{"compound": "K2NaV6O13", "space_group": "C2/m", "method": "PBE+U", "maximum atom-resolved spin moment [μ_B]": 1.460}
{"compound": "Cu3NaF7", "space_group": "#15", "system": "under biaxial strain of -4.5% in the (010) plane, other dimensions fixed", "method": "PBE", "remark": "doubtful: the cells may be in different spin or electronic states, so their differences needn't come from the stated change", "maximum atom-resolved spin moment [μ_B]": 0.686, "strain energy per atom [meV per atom]": 33.65}
{"compound": "Mn2BiCl", "space_group": "P-6m2", "method": "PBE", "maximum atom-resolved spin moment [μ_B]": 4.102}
{"compound": "CrSBr (chromium thiobromide)", "system": "2D sheet", "method": "r²SCAN", "maximum atom-resolved spin moment [μ_B]": 3.063}
{"compound": "VTi2HfO8", "space_group": "#65", "method": "PBEsol", "maximum atom-resolved spin moment [μ_B]": 0.864}
{"compound": "CrZnCdO4", "space_group": "#95", "method": "r²SCAN", "maximum atom-resolved spin moment [μ_B]": 2.230}
{"compound": "CoK2Te2O6", "space_group": "#12", "method": "PBE+U", "maximum atom-resolved spin moment [μ_B]": 2.740}
{"compound": "Nb2CoSr3O9", "space_group": "#5", "method": "r²SCAN", "maximum atom-resolved spin moment [μ_B]": 2.700}
{"compound": "ScBiFe2O6", "space_group": "R3", "system": "spins alternating (0001) planes", "method": "r2SCAN+rVV10", "maximum atom-resolved spin moment [μ_B]": 3.786}
{"compound": "epsilon-HFeO2", "method": "PBEsol+U", "maximum atom-resolved spin moment [μ_B]": 3.975, "measured": "HFeO2 (α (goethite), Pnma): ordered moment 4 μB (for Fe)"}
{"compound": "Fe2Mg2SiO7", "space_group": "#113", "method": "r²SCAN", "maximum atom-resolved spin moment [μ_B]": 3.980}
{"compound": "Cr2Sb2Al2O9", "space_group": "Pbam", "method": "r²SCAN", "maximum atom-resolved spin moment [μ_B]": 2.820}
{"compound": "tetragonal molybdenum(IV) oxide", "system": "under uniaxial strain of +3.6% in the [001] direction", "method": "r²SCAN", "maximum atom-resolved spin moment [μ_B]": 1.871}
{"compound": "Mn3Sc2O8", "space_group": "#64", "method": "r²SCAN", "maximum atom-resolved spin moment [μ_B]": 3.690}
{"compound": "LiSr5V4O15", "space_group": "R-3m", "method": "PBE+U", "maximum atom-resolved spin moment [μ_B]": 0.590}
{"compound": "Hf2TiVO8", "space_group": "Cm", "method": "PBEsol", "maximum atom-resolved spin moment [μ_B]": 0.717}
{"compound": "SnNi5Y", "space_group": "#62", "method": "PBE", "maximum atom-resolved spin moment [μ_B]": 0.000}
{"compound": "Y2CoSi2", "space_group": "C2/m", "method": "PBE", "maximum atom-resolved spin moment [μ_B]": 0.010}
{"compound": "Ba4V7O16", "space_group": "I-43m", "method": "PBE+U", "maximum atom-resolved spin moment [μ_B]": 1.770}
{"compound": "V2LiO4", "space_group": "#74", "method": "PBE+U", "maximum atom-resolved spin moment [μ_B]": 1.490}
{"compound": "VSe (vanadium(II) selenide)", "space_group": "#63", "system": "shear strain of +0.75% between the [010] and [001] directions", "method": "PBEsol", "maximum atom-resolved spin moment [μ_B]": 2.002, "strain energy per atom [meV per atom]": 0.329, "stress in shear [GPa]": 0.849}
{"compound": "BaCaCr2O6", "space_group": "P4/mmm", "system": "-3% biaxial strain in the (001) plane, other dimensions held", "method": "PBE", "remark": "not the ground state; doubtful", "maximum atom-resolved spin moment [μ_B]": 1.719}
{"compound": "InFe3O6", "space_group": "R3", "method": "PBEsol+U", "maximum atom-resolved spin moment [μ_B]": 4.219}
{"compound": "Fe4C", "space_group": "#221", "system": "ferromagnetic configuration", "method": "LDA", "maximum atom-resolved spin moment [μ_B]": 2.665}
{"compound": "Cr3LiO6", "space_group": "#3", "method": "PBE+U", "maximum atom-resolved spin moment [μ_B]": 2.910}
{"compound": "VSnSe4", "space_group": "P-3m1", "system": "+1.5% uniaxial strain along [11-20]", "method": "HSE06", "maximum atom-resolved spin moment [μ_B]": 1.521}
{"compound": "antifluorite dipotassium hexachlororhenate", "space_group": "#225", "method": "WC", "maximum atom-resolved spin moment [μ_B]": 2.132, "measured": "ordered moment 2.6 μB (for Re, neutron diffraction)"}
{"compound": "Fe6TeSe5", "space_group": "R3", "system": "at 2 GPa", "method": "LDA", "maximum atom-resolved spin moment [μ_B]": 2.846}
{"compound": "rhombohedral chromic chloride", "space_group": "#148", "method": "rVV10", "maximum atom-resolved spin moment [μ_B]": 2.637, "measured": "ordered moment 2.86 μB (for Cr, at 5.5 K, by neutron diffraction, on a single crystal)"}
{"compound": "Mn2Ni3Au3", "space_group": "P-4m2", "method": "PBE", "maximum atom-resolved spin moment [μ_B]": 4.083}
{"compound": "Hf9MnO20", "space_group": "C2/m", "method": "PBE+U", "maximum atom-resolved spin moment [μ_B]": 3.190}
{"compound": "C15 HfCo2", "space_group": "Fd-3m", "method": "PBE", "maximum atom-resolved spin moment [μ_B]": 0.751}